{"formula": "rhombohedral niobium boride Nb₂B", "sg": "R-3m", "case": "in the Zr₂B lattice", "xc": "DFT (r2SCAN)", "mean NN distance [Å]": 2.496, "average first-shell bond length around the Nb site [Å]": 2.997}
{"formula": "cubic zirconium tin silicide Zr₆SnSi", "sg": "Pm-3", "xc": "DFT-LDA", "calculated energy gap [eV]": 0.00}
{"formula": "GaAl2BAs4", "sg": "Pm", "xc": "DFT (r2SCAN)", "density [g/cm3]": 4.425, "mean NN distance [Å]": 2.278, "lattice parameter a [Å]": 5.495, "unit cell dimension b [Å]": 3.834, "c-axis lattice parameter [Å]": 7.734, "∠(a, c) of the conventional cell [deg]": 90.11}
{"formula": "Sr2Sn3O8", "sg": "C2/m", "xc": "r2SCAN+D3(BJ)-ATM", "static εr": 8.7}
{"formula": "orthorhombic Nb-W-Al compound NbWAl", "sg": "Cmcm", "xc": "DFT (PBEsol)", "mean atomic volume [A^3/atom]": 16.1}
{"formula": "rhombohedral francium potassium iodide FrKI₂", "sg": "R-3m", "case": "(0001) biaxial strain, ε∥ = +3%, ε⊥ = 0", "xc": "vdW-DF-cx", "calculated minimum direct band gap [eV]": 3.635}
{"formula": "cubic Ti-Ta-Ru compound TiTa₂Ru", "sg": "F-43m", "case": "at 9 GPa", "xc": "hybrid DFT (HSE06)", "lowest Γ-point phonon frequency excluding acoustic modes (imaginary reported as negative) [cm⁻¹]": 179.6}
{"formula": "tetragonal Sr-Cu compound Sr₂Cu", "sg": "I4/mmm", "xc": "rMS-RPBEl", "mean atomic volume [A^3/atom]": 37.0}
{"formula": "hexagonal barium palladium phosphide BaPdP", "sg": "P6₃/mmc", "case": "in the BaCuP lattice", "xc": "vdW-DF3-opt2", "electronic DOS in a window of about ±0.2 eV centered on the Fermi energy [states/eV per atom]": 0.683}
{"formula": "hexagonal Ag-Cu compound AgCu", "sg": "P6₃/mmc", "case": "in the SnCu lattice", "xc": "vdW-DF3-opt2", "electronic DOS in a window of about ±0.2 eV centered on the Fermi energy [states/eV per atom]": 0.301, "average electron speed at the Fermi level [10⁵ m/s]": 7.974}
{"formula": "tetragonal TlLi₂SbO₄", "sg": "I-42m", "xc": "GAM", "VRH shear modulus G [GPa]": 16.41, "Young's modulus E in the Hill approximation [GPa]": 43.92, "elastic stiffness coefficient c11 [GPa]": 71.77, "elastic stiffness coefficient c12 [GPa]": 43.76, "elastic stiffness coefficient c13 [GPa]": 32.81}
{"formula": "cubic Os-Ga compound OsGa", "sg": "Pm-3m", "case": "in the FeGa lattice", "xc": "WC", "electronic DOS in a window of about ±0.2 eV centered on the Fermi energy [states/eV per atom]": 0.566, "average electron speed at the Fermi level [10⁵ m/s]": 7.637}
{"formula": "rhombohedral Si₃Ge₃N₈", "sg": "R-3m", "xc": "DFT (PBEsol)", "mean atomic volume [A^3/atom]": 9.1}
{"formula": "tetragonal MnRb₂Cl₄Br₂", "sg": "I4/mmm", "xc": "rSCAN", "remark": "doubtful", "hole effective mass mh* harmonically averaged over directions [m_e]": 1.512}
{"formula": "InGa3AlSb5", "sg": "Imm2", "xc": "DFT (r2SCAN)", "remark": "without LO-TO splitting", "maximum zone-center phonon frequency (no LO-TO splitting) [cm⁻¹]": 328}
{"formula": "rhombohedral barium strontium telluride BaSrTe₂", "sg": "R3m", "xc": "DFT (r2SCAN)", "remark": "without LO-TO splitting", "maximum zone-center phonon frequency (no LO-TO splitting) [cm⁻¹]": 141}
{"formula": "hexagonal Pt-Pd compound PtPd₅", "sg": "P-6m2", "xc": "PET-OMat-S (machine-learned potential)", "formation energy [eV/atom]": 0.02}
{"formula": "rutile germanium oxide", "case": "sheared by +2.25% between the [001] and [110] axes", "xc": "hybrid DFT (HSE06)", "remark": "without LO-TO splitting", "maximum zone-center phonon frequency (no LO-TO splitting) [cm⁻¹]": 867, "observed": "unstrained GeO2 (rutile-type, P42/mnm): highest zone-centre phonon = 873 cm⁻¹ (300 K, micro-Raman spectroscopy)"}
{"formula": "InAl2Ga2PAs4", "sg": "Cm", "xc": "PET-OMAD-S (machine-learned potential)", "K0 [GPa]": 65}
{"formula": "orthorhombic Zr₂CaTeO₈", "sg": "Cmmm", "case": "+1.5% equibiaxial strain in (001)", "xc": "hybrid DFT (HSE06)", "calculated minimum direct band gap [eV]": 4.255, "E(ε) − E(0) [meV/atom]": 5.735, "average in-plane normal stress (+ tensile, − compressive) [GPa]": 4.724}
{"formula": "BaSr2NiO4", "sg": "C2/c", "case": "at 5 GPa", "xc": "hybrid DFT (HSE06)", "net spin moment [Bohr magnetons per atom]": 0.25}
{"formula": "monoclinic TiHfGe₂O₈", "sg": "Cm", "xc": "hybrid DFT (HSE06)", "calculated minimum direct band gap [eV]": 4.628}
{"formula": "BaEu4Y", "sg": "P4/mmm", "xc": "DFT (PBEsol)", "lowest Γ-point phonon frequency excluding acoustic modes (imaginary reported as negative) [cm⁻¹]": 33.83}
{"formula": "trigonal Zn₇CdS₅Se₃", "sg": "P3m1", "xc": "TASK", "calculated minimum direct band gap [eV]": 2.351}